With r²SCAN, we obtain for tetragonal HfAgGa2 [P4/mmm, tetragonal] (-1.5% biaxial strain in the (001) plane) (remark: doubtful) a strain energy of 5.499 meV/atom.
When GaAs (F-43m) is measured, the volume is 22.59 Å³/atom (diffraction). With GGA-PBEsol, we obtain for wurtzite gallium(III) arsenide [P63mc, hexagonal] a mean atomic volume of 23 A^3/atom.
Experimentally, PbTe (Fm-3m) has a volume of 29.18 Å³/atom (diffraction). With GGA-PBEsol, we obtain for rock-salt lead(II) telluride [Fm-3m, cubic] a mean atomic volume of 33 A^3/atom.
With PET-OMat-S (machine-learned potential), we obtain for orthorhombic AgCuSnBi [Pmm2, orthorhombic] a wavenumber of the lowest-lying optical phonon at the Brillouin zone centre (negative if imaginary) of 22.87 cm^-1.